Calculated properties

Within HSE06@PBE, CsCl-type CsBr ((110) in-plane biaxial strain of +1.2%) is found to have a theoretical bandgap energy of 5.66 eV. As measured, unstrained CsBr (Pm-3m) has a band gap of 7.3 eV.